{"compound": "monoclinic AlNbO4 (001) surface", "space_group": "C2/m", "system": "slab thickness = 6.2 Å", "method": "DFT-PBE", "avg. NN distance rNN [angstrom]": 1.875, "distance between the top and bottom atomic planes of the slab [angstrom]": 4.625, "minimum distance between any two atoms [angstrom]": 1.794}
{"compound": "ilmenite-type MnSnO3", "space_group": "R-3", "system": "Nb substituting for Sn, 1 in 8", "method": "r2SCAN+rVV10", "largest atomic spin magnetic moment [Bohr magnetons]": 4.155}
{"compound": "AlCoCuTi", "space_group": "P4mm", "method": "SevenNet-0 (machine-learned potential)", "mean atomic volume [Å^3/atom]": 13.1}
{"compound": "AgAl2Co (110) surface", "space_group": "P4/mmm", "system": "slab thickness = 6.1 Å", "method": "DFT-PBEsol", "surface formation energy [J/m^2]": 1.67}
{"compound": "RuFe2Ni", "space_group": "P4/mmm", "system": "(110) surface, 6.3 Å film", "method": "SevenNet-0 (machine-learned potential)", "surface formation energy [J/m^2]": 1.81}
{"compound": "orthorhombic PtSi", "space_group": "Pnma", "system": "(001) surface, 11.8 Å film", "method": "DFT-PBEsol", "vacuum work function [eV]": 4.77, "experiment": "PtSi (Pnma): work function = 4.97 eV"}
{"compound": "rock salt BrNa", "method": "DFT-PBE", "Hill-averaged shear modulus GH [GPa]": 11.59, "E_Hill [GPa]": 29.03, "elastic tensor component C11 [GPa]": 39.56, "elastic tensor component C12 [GPa]": 9.51, "elastic tensor component C44 [GPa]": 9.73, "maximum phonon frequency at Γ (simulation cell) [cm-1]": 136.6, "experiment": "shear modulus = 11.6 GPa, Young's modulus = 30 GPa (polycrystal, 298 K), C11 = 38.7 GPa (rock-salt, single crystal, 293 K), C12 = 10.01 GPa (cubic, single crystal, 300 K), C44 = 10.17 GPa (single crystal, 240 K)"}
{"compound": "BiCuS2", "space_group": "Pnma", "system": "neutral Bi-site vacancy, 32-atom supercell", "method": "DFT-PBEsol", "mean outward NN displacement Δr around the defect [angstrom]": -0.063, "maximum host-atom displacement [angstrom]": 0.223}